| Formula | Symmetry | experiment | Method | Remark | Result |
|---|---|---|---|---|---|
| layered LiCoO2 | - | - | r2SCANh | the highest of several in any direction | zone-centre longitudinal optic mode frequency 727 cm^-1 |
| CrCl2 | Pnnm | cohesive energy 3.58 eV per atom (heats of formation) | r2SCAN | - | energy of cohesion 3.43 eV per atom |
| Cu2Sb | P4/nmm | volume 16.28 Å³/atom (diffraction) | HSE06+D3 | - | mean atomic volume 15.3 Å^3/atom |
| K2FeGe3Se8 | P21 | - | PBEsol | - | spin moment per Fe atom 3.02 μB |